Computed values

[DFT-PBEsol] CaH2 (space group P42/mnm): volume = 15.2 Å³ per atom [expt.: CaH2 (Pnma): volume = 12.25 Å³/atom (150 K, diffraction)]
[PET-OMat-S+D3(BJ) (machine-learned potential)] Al4As3P (space group P-43m): volume = 22.1 Å³ per atom
[PET-OMAD-S (machine-learned potential)] AlGaMgO4 (aluminum gallium magnesium oxide) (space group R3m): volume = 10.4 Å³ per atom
[PBE+D3(BJ)] BaSnF4 (space group P4/nmm): volume = 17.6 Å³ per atom
[SevenNet-0 (machine-learned potential)] sodium iodide (NaI) (space group R-3m): volume = 34.5 Å³ per atom [expt.: NaI (Fm-3m): volume = 33.90 Å³/atom (diffraction)]
[PBE+D3(BJ)] SnCuO2 (tin copper oxide) (space group P4mm): volume = 15.1 Å³ per atom
[PET-MAD-S 1.6 (machine-learned potential)] ThRu3B2 (thorium ruthenium boride) (space group P6/mmm): volume = 13.5 Å³ per atom [expt.: volume = 13.54 Å³/atom (diffraction)]
[DFT-PBEsol] ZrTa2Si6 (zirconium tantalum silicide) (space group C222): volume = 15.0 Å³ per atom